Simulation summary

We ran hybrid DFT (HSE06) on ordered Sn0.25Si0.75O2 (#5) and found that its theoretical energy gap is 5.4 eV. We ran revPBE on Al1 Ge2 V1 (#160) and found that its theoretical energy gap is 0.0 eV. When Au4 Sb4 Si1 Sn1 (#38) is calculated with MACE-MPA-0 (machine-learned potential) (remark: doubtful: it relaxed to a cell whose proportions differ from the given one's by over 8%; without LO-TO splitting), the top zone-centre optical mode is 317 cm⁻¹. We ran DFT (PBEsol) on Ag3 Li1 S4 Zn2 (#44) (pressurized to 5 GPa) and found that its crystal density is 5.694 g cm⁻³, its average distance from each atom to its closest neighbor is 2.345 Å and its average distance from the Ag site to the atoms in its nearest-neighbour shell is 2.981 Å. We ran PBE+D3(BJ) on ordered Hf0.5Zr0.5Cl4 (#3) (remark: doubtful) and found that its hole conductivity effective mass (directional harmonic mean) is 1.986 m_e. Experimentally, CaS (cF8, Fm-3m) at ambient pressure has a = 5.68 Å. Experimentally, CaS (oldhamite, cubic, Fm-3m) at ambient pressure has a density of 2.59 g/cm³. When oldhamite (calcium sulphide) (pressurized to 0.5 GPa) is calculated with DFT (r2SCAN), the length of lattice vector a is 5.689 Å, the crystal density is 2.602 g cm⁻³, the average distance from each atom to its closest neighbor is 2.844 Å, the d_min(S–first shell) is 2.844 Å, the distance from sulfur to the furthest atom in its first coordination sphere is 2.844 Å and the relative volume change is -0.793 %. We ran DFT (PBEsol) on Cd3 S2 Se1 (#164) (under biaxial strain of +1% in the (10-10) plane) and found that its cell parameter along the c axis is 9.609 Å, its crystal density is 6.384 g cm⁻³, its average distance from each atom to its closest neighbor is 2.722 Å, its d_min(Se–first shell) is 2.793 Å, its distance from selenium to the furthest atom in its first coordination sphere is 2.809 Å and its lattice strain perpendicular to the (10-10) planes is -0.985 %. We ran PET-OMat-S (machine-learned potential) on Al1 B1 N1 Sb1 (#25) and found that its E_f is 0.0 eV per atom. When reidite (zirconium orthosilicate) (#88) (under biaxial strain of -2% in the (100) plane) is calculated with DFT (r2SCAN) (remark: doubtful), the electron effective mass m* is 3.91 m_e. In the lab, AgGaSe2 (I-42d) shows a density of 5.71 g/cm³ (single crystal). When AgGaSe2 (Ama2) is calculated with DFT (PBEsol), the crystal density is 5.632 g cm⁻³, the average distance from each atom to its closest neighbor is 2.453 Å, the length of lattice vector a is 8.313 Å, the b-axis lattice constant is 8.328 Å, the cell parameter along the c axis is 11.43 Å and the average distance from the Se site to its 4 nearest neighbors is 2.527 Å. We ran DFT (PBE) on VCrH (Cm) (+4.5% biaxial strain in the (001) plane) and found that its atomic volume is 9 A^3/atom. When La1 Lu2 O6 Y1 (#6) (under uniaxial strain of +2% in the [100] direction) is calculated with DFT (r2SCAN) (remark: doubtful: the result may have an error that comes from the set-up or the analysis), the distance from lutetium to the furthest atom in its first coordination sphere is 2.566 Å. We ran DFT (PBEsol) on Al4 Mg3 N8 Zn3 (#5) (under uniaxial strain of -1.5% in the [010] direction) and found that its theoretical direct gap Eg,dir is 2.154 eV. We ran DFT (r2SCAN) on C2 Si1 Ti1 (#156) (remark: doubtful) and found that its electron effective mass m* is 0.84 m_e. When antiperovskite Co3AlC is calculated with TPSS (remark: doubtful: it includes the strain energy of another functional's geometry), the E_f is -0.2 eV per atom. We ran GFN1-xTB (tight binding) on C1 Ge2 Si1 (#115) and found that its atomic volume is 18 A^3/atom. When Lu1 O8 Sc1 Ta2 (#3) (-3% [001] uniaxial strain, lateral dimensions fixed) is calculated with MACE-MPA-0+D3(BJ) (machine-learned potential), the strain-induced change in total energy is 9.750 meV per atom and the uniaxial normal stress (compression negative) is -8.755 GPa. We ran DFT (PBE) on Hf3 Ni1 Sn3 Zr2 (#193) and found that its length of lattice vector a is 8.609 Å and its cell parameter along the c axis is 5.829 Å. When ordered PdGe0.5Si0.5 (#31) (under biaxial strain of +1% in the (100) plane) is calculated with DFT (PBEsol), the atomic volume is 15 A^3/atom. We ran PBE+U on Au5 C4 Eu2 (#69) and found that its atomic volume is 17 A^3/atom. When CoTi2P2Cl2 (Cm) is calculated with PET-OMat-S (machine-learned potential) (remark: without LO-TO splitting), the top zone-centre optical mode is 385 cm⁻¹. We ran DFT-LDA on Rb2PdTe2 (Immm) and found that its length of lattice vector a is 3.965 Å, its b-axis lattice constant is 7.834 Å, its cell parameter along the c axis is 10.43 Å, its crystal density is 5.461 g cm⁻³, its average distance from each atom to its closest neighbor is 2.995 Å and its d_min(Pd–first shell) is 2.610 Å. Experimentally, NdSb (Fm-3m) has a saturation moment per atom of 1.405 μB (single crystal, in a saturating field, 1.8 K, high-field magnetization). We ran DFT (PBEsol) on NdSb (I4/mmm) and found that its magnetic moment is 0.0 μB per atom. We ran DFT (PBEsol) on Al3 Mg1 (#65) (under biaxial strain of -1.5% in the (001) plane) and found that its length of lattice vector a is 5.728 Å, its b-axis lattice constant is 8.041 Å, its cell parameter along the c axis is 2.993 Å, its crystal density is 2.536 g cm⁻³, its average distance from each atom to its closest neighbor is 2.864 Å and its d_min(Mg–first shell) is 2.864 Å.